First-principles data

TiVSi [P4/nmm], -2% uniaxial strain along [100] by MACE-MPA-0 (machine-learned potential) -> cell volume per atom 14.3 A^3/atom
trigonal Lu2H2ClI3 [No. 156] by HSE06+D3 (remark: without LO-TO splitting) -> maximum zone-center phonon frequency (no LO-TO splitting) 1035 cm-1
trigonal InAl3N2As2 [No. 156] by DFT-LDA -> cell volume per atom 17.1 A^3/atom
orthorhombic ZrTi3N2 [No. 38] by r2SCAN meta-GGA -> cell volume per atom 13.2 A^3/atom
trigonal V3Ta2NbC6 [No. 164] by rSCAN -> cell volume per atom 10.1 A^3/atom
rhombohedral CuInAl3GaO8 [No. 160], under biaxial strain of -1% in the (0001) plane by r2SCAN meta-GGA -> cell volume per atom 10.0 A^3/atom
monoclinic FePtNi10 [No. 12], uniaxial strain ∥ [010]: -0.8% by MGGAC -> magnetic moment 0.92 μ_B/atom
tetragonal CuIn4AlSe8 [No. 111] by PBEsol+U (remark: doubtful) -> hole effective mass (harmonic mean over directions) 1.313 m_0
zinc-blende InP [F-43m], +0.8% uniaxial strain along [110] by PET-MAD-S 1.6 (machine-learned potential) -> isotropic average of the lattice thermal conductivity tensor at 300 K 70.82 W/(m·K), isotopically pure lattice thermal conductivity κ_pure at 300 K, averaged over x, y and z 71.49 W/(m·K) [expt.: unstrained InP (zincblende, F-43m): thermal conductivity 70 W/(m K) (298 K)]
hexagonal aluminum nitride [No. 194] by PET-OMat-S (machine-learned potential) (remark: without LO-TO splitting) -> maximum zone-center phonon frequency (no LO-TO splitting) 767 cm-1 [expt.: AlN (F-43m): highest zone-centre phonon 646 cm⁻¹ (film, infrared spectroscopic ellipsometry)]
rock-salt SrSe [Fm-3m], -3.6% biaxial strain in the (001) plane, other dimensions held by AM05 -> strain energy 31.71 meV/atom, ⟨σ∥⟩ (tension positive) -5.264 GPa
orthorhombic Mo2PtRh [No. 65] by SCAN -> E_form -0.34 eV/atom